3R-MoS2 in R3m was studied in LDA, where its hole conductivity effective mass (directional harmonic mean) equals 0.671 mₑ. Experimentally, MoS2 (2H, P63/mmc) has a hole mass of 0.8 m_e (in the basal plane, 20 K, ARPES).